Compound  Space group  System  experiment  Method  Remark  Result
rhombohedral K₂RbYI₆  R3, No. 146  -  -  GGA-PBEsol  -  calculated bandgap 3.6 eV
rhombohedral Mg₂RuGa₃  R3̄m, No. 166  -  -  r²SCAN+D3(BJ)+SOC  -  calculated bandgap 0.0 eV
cubic ZrMnCoGe  F4̄3m, No. 216  -  -  WC  -  volume per atom 13 Å^3/atom
Mn2B2Si  Cmmm  -2.4% biaxial strain in the (001) plane  -  PET-OMat-S (machine-learned potential)  doubtful: it relaxed to a cell whose proportions differ from the given one's by over 8%  strain energy per atom 8.140 meV per atom; half-trace of the in-plane stress tensor (compression negative) -5.783 GPa
tetragonal Ta₃V₃N₄  P4mm, No. 99  -  -  GGA-PBEsol  -  volume per atom 11 Å^3/atom
orthorhombic TiGe  Cmcm, No. 63  -  -  OFR2  -  density of states N(E) averaged over approximately EF ± 0.4 eV 0.508 states/eV per atom
AgCd2InS4  I-42m  -  -  PBE0  without LO-TO splitting  highest optical phonon frequency at Γ 320 cm⁻¹
β-tungsten diphosphide  -  -  volume = 14.64 Å³/atom (diffraction)  HSE  -  volume per atom 15 Å^3/atom